Computed values

compound	space group	case	functional	remark	result	experiment
CaIr2Sn2	P4/nmm	neutral Sn on the Ir site (5-fold site), 30-atom cell	r2SCAN+SOC	-	DOS near EF (about ±0.4 eV) 0.387 states/eV per atom	-
Al3NPAs	P1	Si substitutional on P (site 2 of 2), 1 in 8	HSE06 hybrid DFT	-	theoretical ε(lowest unoccupied) − ε(highest occupied) 0.000 eV	-
Rh2CoAl	P3m1	(11-20) facet, 6.7 Å film	r2SCAN meta-GGA	-	net spin moment 0.66 μ_B/atom	-
PbSnTe2	Amm2	two-dimensional (2D) nanosheet, 1 layer	rev-vdW-DF2	-	hole effective mass mh* harmonically averaged over directions 0.091 m_0	-
fluorite-type cobalt disilicide	-	-	HSE06 hybrid DFT	-	DOS near EF (about ±0.4 eV) 0.280 states/eV per atom	-
La2PtAl	R3m	(11-20) facet, 13.6 Å film	MACE-MPA-0 (machine-learned potential)	-	specific surface energy 0.87 J/m^2	-
monoclinic WO3	P21/c	-	r2SCAN meta-GGA	-	lattice parameter a 7.627 Å; lattice constant b 7.398 Å; lattice parameter c 10.70 Å; cell angle beta (conventional cell) 134.4 °	a = 7.297, b = 7.528, c = 7.68 Å (monoclinic, powder, P21/n setting, XRD Rietveld refinement, on the paper's own axes)
AtBr2Cl	Cmc2_1	-	optB88-vdW	doubtful	electron effective mass 0.61 m_0	-
BaAs3	P2_1/c	(0 0 1) facet, 8.5 Å film	DFT (PBEsol)	-	E_vac − E_VBM 3.67 eV	-
WIr3Co2	C2/m	(1 1 0) facet, 7.6 Å film	r2SCAN meta-GGA	-	specific surface energy 2.97 J/m^2	-
Mo2Se3Te	P3m1	Zr substitutional on Mo (next to 3 Se and 3 Te), 1 in 8	HSE06 hybrid DFT	doubtful: a hybrid seldom loses a moment, so this one has probably kept a false state from its start	theoretical largest Eg near the Fermi energy 0.553 eV; theoretical ε(lowest unoccupied) − ε(highest occupied) 0.000 eV; net μ_spin per cell 0.000 μ_B; largest on-site spin moment 0.000 μ_B	Mo2Se3Te (alloy, P63/mmc): optical gap 1.42 eV (1 layer, photoluminescence peak)
Hf2FeIr2CuGa2	P-4m2	Zr substitutional on Hf, 25% Zr	r2SCAN meta-GGA	doubtful: the cells may differ in a second way, such as a distortion that only some of them made, so their differences needn't come from the stated change	net μ_spin per cell 1.56 μ_B; largest on-site spin moment 1.376 μ_B	-
Sn3GeO8	Pmmm	P substitutional on O (site 4 of 4), 1 in 16	DFT (PBEsol)	-	energy of substitution 5.75 eV	-
cubic palladium diselenide	-	(0 0 1) facet, 6.2 Å film	MACE-MPA-0 (machine-learned potential)	-	specific surface energy 0.17 J/m^2	-
B2CS	I-42d	-	DFT (PBEsol)	-	hole effective mass mh* harmonically averaged over directions 0.335 m_0; arithmetic mean of the Voigt and Reuss shear moduli 218.0 GPa; Hill-averaged Young's modulus 492.7 GPa; stiffness matrix element C11 461.4 GPa; stiffness matrix element C12 83.54 GPa	-
V2GaC	P6_3/mmc	Hg substitutional on Ga, 1 in 8	r2SCAN+SOC	-	DOS near EF (about ±0.4 eV) 0.576 states/eV per atom	-